{"formula": "trigonal Ge2InGaTe5", "sg": "P3m1", "xc": "GGA-PBE", "near-Fermi-level density of states (DOS, window half-width ≈ 0.2 eV) [states/eV per atom]": 0.323}
{"formula": "trigonal HfMoSeTe3", "sg": "P3m1", "case": "biaxial ε∥ = +2%, (0001) plane", "xc": "r2SCAN+rVV10", "near-Fermi-level density of states (DOS, window half-width ≈ 0.2 eV) [states/eV per atom]": 0.194}
{"formula": "trigonal Ga3N2Sb", "sg": "P3m1", "case": "biaxial ε∥ = +0.75%, (0001) plane", "xc": "DFT-LDA", "remark": "doubtful: the k-mesh, or the interpolation on it, may be too coarse", "near-Fermi-level density of states (DOS, window half-width ≈ 0.2 eV) [states/eV per atom]": 0.187}
{"formula": "monoclinic GaInAsSb", "sg": "C2/m", "xc": "PW91", "near-Fermi-level density of states (DOS, window half-width ≈ 0.2 eV) [states/eV per atom]": 0.384, "average vF [10⁵ m/s]": 10.14}
{"formula": "tetragonal Fe4Mn", "sg": "I4/mmm", "xc": "vdW-DF-C09", "near-Fermi-level density of states (DOS, window half-width ≈ 0.2 eV) [states/eV per atom]": 1.020, "spin polarization near the Fermi level [%]": 43.84, "highest spin magnetic moment among all atomic sites [Bohr magnetons]": 2.225}
{"formula": "tetragonal PtAu", "sg": "P4/mmm", "case": "biaxial ε∥ = +0.5%, (110) plane", "xc": "GGA-PBE", "near-Fermi-level density of states (DOS, window half-width ≈ 0.2 eV) [states/eV per atom]": 0.808, "average vF [10⁵ m/s]": 4.837, "strain-induced change in total energy [meV atom⁻¹]": 0.208, "average in-plane stress (tensile positive) [GPa]": 0.364}
{"formula": "hexagonal Ni2Ge", "sg": "P63/mmc", "case": "P = 4.5 GPa", "xc": "r²SCAN", "near-Fermi-level density of states (DOS, window half-width ≈ 0.2 eV) [states/eV per atom]": 0.571}
{"formula": "orthorhombic FePd3", "sg": "Pmmm", "case": "with the lattice vectors of FeCo3", "xc": "SCAN", "near-Fermi-level density of states (DOS, window half-width ≈ 0.2 eV) [states/eV per atom]": 0.517, "average vF [10⁵ m/s]": 5.318, "spin polarization near the Fermi level [%]": -33.74, "highest spin magnetic moment among all atomic sites [Bohr magnetons]": 2.980, "experimental value": "unstrained FePd3 (Cu3Au type, Pm-3m): ordered moment = 2.7 μB (for Fe)"}
{"formula": "trigonal NbWS3Se", "sg": "P3m1", "case": "biaxial ε∥ = +2%, (0001) plane", "xc": "r²SCAN", "near-Fermi-level density of states (DOS, window half-width ≈ 0.2 eV) [states/eV per atom]": 0.445}
{"formula": "TiMoCSi", "sg": "R3m", "xc": "GGA-PBEsol", "near-Fermi-level density of states (DOS, window half-width ≈ 0.2 eV) [states/eV per atom]": 0.776, "average vF [10⁵ m/s]": 3.577}
{"formula": "CaBe2Ge2-type SrPd2Sb2", "case": "with the lattice vectors of LaPd2Sb2", "xc": "r²SCAN", "near-Fermi-level density of states (DOS, window half-width ≈ 0.2 eV) [states/eV per atom]": 0.439}
{"formula": "CdInTeSe", "sg": "P4/mmm", "case": "+4.5% uniaxial strain along [110], other dimensions held", "xc": "PBE+rVV10L", "near-Fermi-level density of states (DOS, window half-width ≈ 0.2 eV) [states/eV per atom]": 0.238, "average vF [10⁵ m/s]": 10.78}
{"formula": "trigonal TiNbAlC", "sg": "P-3m1", "case": "uniaxial strain ε = +3.6% along [0001]", "xc": "DFT-LDA", "near-Fermi-level density of states (DOS, window half-width ≈ 0.2 eV) [states/eV per atom]": 0.308}
{"formula": "rhombohedral NbMoCN", "sg": "R3m", "xc": "r²SCAN", "near-Fermi-level density of states (DOS, window half-width ≈ 0.2 eV) [states/eV per atom]": 0.372, "average vF [10⁵ m/s]": 5.382}
{"formula": "Ni3PtSi4", "sg": "Pm", "xc": "WC", "near-Fermi-level density of states (DOS, window half-width ≈ 0.2 eV) [states/eV per atom]": 0.306}
{"formula": "monoclinic Ta3W2Ru5", "sg": "P2/m", "case": "biaxial ε∥ = +1%, (001) plane", "xc": "GGA-PBE", "near-Fermi-level density of states (DOS, window half-width ≈ 0.2 eV) [states/eV per atom]": 0.607, "average in-plane stress (tensile positive) [GPa]": 3.643}
{"formula": "Ru3NiCuAl3", "sg": "Amm2", "case": "+0.5% biaxial strain in the (001) plane", "xc": "GGA-PBEsol", "near-Fermi-level density of states (DOS, window half-width ≈ 0.2 eV) [states/eV per atom]": 0.947, "strain-induced change in total energy [meV atom⁻¹]": 0.820, "average in-plane stress (tensile positive) [GPa]": 1.973}
{"formula": "tetragonal Cu2MnGaSe4", "sg": "I-4", "case": "biaxial ε∥ = -1.6%, (001) plane", "xc": "GGA-PBE", "near-Fermi-level density of states (DOS, window half-width ≈ 0.2 eV) [states/eV per atom]": 0.330, "spin polarization near the Fermi level [%]": 99.45, "highest spin magnetic moment among all atomic sites [Bohr magnetons]": 3.912, "strain-induced change in total energy [meV atom⁻¹]": 2.120, "average in-plane stress (tensile positive) [GPa]": -0.956}
{"formula": "α-Sn", "sg": "Fd-3m", "xc": "r²SCAN", "near-Fermi-level density of states (DOS, window half-width ≈ 0.2 eV) [states/eV per atom]": 0.030, "isotropic shear modulus μ (Hill approximation) [GPa]": 25.33, "Young's modulus (Voigt–Reuss–Hill average) [GPa]": 63.45, "C11 [GPa]": 66.53, "C12 [GPa]": 30.79, "C44 [GPa]": 32.01, "experimental value": "C11 = 69 GPa (semiconducting form), C12 = 29 GPa (diamond), C44 = 32 GPa (inelastic neutron scattering data); Sn (I41/amd): Young's modulus = 44.3 GPa (298 K); Sn (β, I41/amd): shear modulus = 18.4 GPa (293 K)"}
{"formula": "rhombohedral CuSnF6", "sg": "R-3", "xc": "GGA-PBE", "near-Fermi-level density of states (DOS, window half-width ≈ 0.2 eV) [states/eV per atom]": 0.511, "spin polarization near the Fermi level [%]": -100, "highest spin magnetic moment among all atomic sites [Bohr magnetons]": 0.757}
{"formula": "Nb3Mo3Al2", "sg": "Pmm2", "xc": "WC", "near-Fermi-level density of states (DOS, window half-width ≈ 0.2 eV) [states/eV per atom]": 0.923}
{"formula": "In2HfZrSi2", "sg": "P-3m1", "case": "at 8 GPa", "xc": "DFT-LDA", "near-Fermi-level density of states (DOS, window half-width ≈ 0.2 eV) [states/eV per atom]": 0.663}
{"formula": "Sn5GeC4", "sg": "Imm2", "xc": "r²SCAN", "remark": "doubtful", "near-Fermi-level density of states (DOS, window half-width ≈ 0.2 eV) [states/eV per atom]": 0.073}
{"formula": "W", "xc": "GGA-PBEsol", "near-Fermi-level density of states (DOS, window half-width ≈ 0.2 eV) [states/eV per atom]": 0.450, "average vF [10⁵ m/s]": 8.213, "isotropic shear modulus μ (Hill approximation) [GPa]": 157.6, "Young's modulus (Voigt–Reuss–Hill average) [GPa]": 407.4, "C11 [GPa]": 548.3, "C12 [GPa]": 215.7, "experimental value": "shear modulus = 160.6 GPa (bcc), Young's modulus = 411 GPa (bcc), C11 = 501 GPa (cubic, single crystal, 293 K), C12 = 205 GPa (bcc)"}
{"formula": "CoFeSe2", "sg": "P-4m2", "xc": "r2SCAN+rVV10", "remark": "doubtful", "near-Fermi-level density of states (DOS, window half-width ≈ 0.2 eV) [states/eV per atom]": 0.428}
{"formula": "rhombohedral Ru5Ir", "sg": "R32", "xc": "AM05", "near-Fermi-level density of states (DOS, window half-width ≈ 0.2 eV) [states/eV per atom]": 0.839}
{"formula": "orthorhombic WMo2", "sg": "Fmmm", "xc": "DFT-LDA", "near-Fermi-level density of states (DOS, window half-width ≈ 0.2 eV) [states/eV per atom]": 0.542, "average vF [10⁵ m/s]": 7.938}
{"formula": "orthorhombic EuAg3Au2", "sg": "Cmmm", "xc": "GGA-PBEsol", "remark": "doubtful", "near-Fermi-level density of states (DOS, window half-width ≈ 0.2 eV) [states/eV per atom]": 0.835, "spin polarization near the Fermi level [%]": 55.36}
{"formula": "TaRuIrCo", "sg": "Pmmm", "case": "at 7.5 GPa", "xc": "r²SCAN", "near-Fermi-level density of states (DOS, window half-width ≈ 0.2 eV) [states/eV per atom]": 0.737, "average vF [10⁵ m/s]": 4.241}
{"formula": "hexagonal CsLaTi2Se6", "sg": "P-6m2", "case": "with the lattice vectors of CsLaZr2Se6", "xc": "LAK", "near-Fermi-level density of states (DOS, window half-width ≈ 0.2 eV) [states/eV per atom]": 0.182}
{"formula": "cubic HfTi3N4", "sg": "Pm-3m", "xc": "GGA-PBE", "near-Fermi-level density of states (DOS, window half-width ≈ 0.2 eV) [states/eV per atom]": 0.425}
{"formula": "orthorhombic TiMoCo", "sg": "Ima2", "xc": "PW91", "near-Fermi-level density of states (DOS, window half-width ≈ 0.2 eV) [states/eV per atom]": 1.040}